{"compound": "Ge3IrLa", "space_group": "I4mm, no. 107", "method": "DFT-r2SCAN", "cell parameter a [Å]": 4.448, "lattice parameter c [Å]": 10.10, "ρ [g cm⁻³]": 9.127, "average distance from each atom to its closest neighbor [Å]": 2.595, "minimum distance between any two atoms [Å]": 2.407, "experiment": "a = 4.434 Å (single crystal, 300 K, single-crystal X-ray diffraction)"}
{"compound": "PdNi3", "space_group": "P21/m", "system": "(010) surface, 5.4 Å film", "method": "DFT-PBEsol", "average distance from each atom to its closest neighbor [Å]": 2.419, "height difference between the highest and lowest nuclei in the film [Å]": 3.808, "minimum distance between any two atoms [Å]": 2.373}
{"compound": "CGeSn2", "space_group": "R3m, no. 160", "method": "DFT-PBE", "remark": "doubtful: it includes the strain energy of another functional's geometry", "E_f [eV atom⁻¹]": 0.70}
{"compound": "CdCr2Se4", "space_group": "I4_1/amd, no. 141", "system": "Au_Cd, 1 out of 4", "method": "DFT-r2SCAN", "cell parameter a [Å]": 7.605, "lattice parameter c [Å]": 10.79, "ΔV/V (per-atom volumes) [%]": -1.225}
{"compound": "O3TiZn", "space_group": "C2/m, no. 12", "method": "DFT-PBE", "mean atomic volume [Å3/atom]": 11.7}
{"compound": "InScO3", "space_group": "C2/m", "method": "DFT-PBE", "mean separation ⟨d⟩ between scandium and its 6 closest neighbors [Å]": 2.163}
{"compound": "ordered SnSe0.5Te0.5(11-20) slab", "space_group": "R-3m, no. 166", "system": "d_slab = 6.6 Å", "method": "DFT-PBE", "surface energy per unit area [J/m^2]": 0.41}
{"compound": "ordered Al0.5In1.5GaTe2S2", "space_group": "Pm, no. 6", "method": "PET-OMat-S (machine-learned potential)", "bulk modulus B [GPa]": 35}
{"compound": "CoNiSi(110) slab", "space_group": "F-43m, no. 216", "system": "d_slab = 9.5 Å", "method": "DFT-PBEsol", "magnetization M [Bohr magnetons per atom]": 0.50}
{"compound": "AlBN2(11-20) slab", "space_group": "R3m, no. 160", "system": "d_slab = 11.4 Å", "method": "DFT-PBEsol", "remark": "doubtful: the cells may differ in a second way, such as a distortion that only some of them made, so their differences needn't come from the stated change", "calculated direct gap E_g,dir [eV]": 2.707}
{"compound": "Ni7Si4", "space_group": "P-6m2, no. 187", "method": "DFT-PBE", "DOS near E_F (about ±0.4 eV) [states/eV per atom]": 0.497}
{"compound": "Ca2CrMoO8", "space_group": "I-4m2, no. 119", "method": "DFT-r2SCAN", "remark": "doubtful", "mixing energy relative to CaCrO4 and CaMoO4 in the I41/amd structure [meV per atom]": -0.405}
{"compound": "β-Ge3N4", "space_group": "P63/m", "system": "Si substituting for Ge, 1 in 12", "method": "DFT-PBEsol", "cell parameter a [Å]": 8.051, "lattice parameter c [Å]": 3.083, "average distance from the impurity site to the 4 nearest atoms [Å]": 1.756, "ΔV/V (per-atom volumes) [%]": -1.446}
{"compound": "GePdPtSi(100) slab", "space_group": "Pmn2_1, no. 31", "system": "d_slab = 7.2 Å", "method": "MACE-MPA-0 (machine-learned potential)", "surface energy per unit area [J/m^2]": 1.22}
{"compound": "AgCl3Cu2(100) slab", "space_group": "I-4m2, no. 119", "system": "d_slab = 7.5 Å", "method": "DFT-HSE06", "calculated band gap [eV]": 2.30}
{"compound": "β-HgS(110) slab", "system": "d_slab = 6.2 Å", "method": "DFT-HSE06", "electron affinity (EA) [eV]": 4.30}
{"compound": "Au5CuSn6(10-10) slab", "space_group": "P-3m1, no. 164", "system": "d_slab = 3.7 Å", "method": "DFT-r2SCAN", "remark": "doubtful: it includes the strain energy of another functional's geometry", "surface energy per unit area [J/m^2]": 0.56}
{"compound": "w-BN(11-20) slab", "system": "d_slab = 6.4 Å", "method": "HSE06@PBE", "ionization potential (IP) [eV]": 7.35}
{"compound": "chalcopyrite CuGaSe2(110) slab", "system": "d_slab = 5.9 Å", "method": "DFT (LDA)", "calculated band gap [eV]": 0.52, "experiment": "bulk CuGaSe2 (chalcopyrite, I-42d): band gap = 1.68 eV (300 K)"}
{"compound": "ordered Ge0.25Si0.75O2", "space_group": "C2, no. 5", "system": "Ag_Si (site 2 of 2), 1 out of 6", "method": "DFT-PBEsol", "average distance from the impurity site to the 4 nearest atoms [Å]": 1.945, "ΔV/V (per-atom volumes) [%]": 1.601}
{"compound": "Ag4MgPb3Pt4", "space_group": "Pmm2, no. 25", "method": "EAM (force field)", "remark": "doubtful: it relaxed to a cell whose proportions differ from the given one's by over 8%", "mean atomic volume [Å3/atom]": 19.5}
{"compound": "C2CaMgN4(010) slab", "space_group": "C2/m, no. 12", "system": "d_slab = 8.6 Å", "method": "DFT-PBE", "electron affinity (EA) [eV]": 1.58}
{"compound": "Al2TeSe", "system": "As substituting for Te in a sheet, 1 in 9", "method": "DFT-HSE06", "remark": "doubtful", "electron affinity (EA) [eV]": 4.75}
{"compound": "ordered Ba0.5Sr0.5Zr0.5Ti0.5O3", "space_group": "Pmmm, no. 47", "method": "DFT-PBEsol", "mean separation ⟨d⟩ between strontium and its 12 closest neighbors [Å]": 2.854}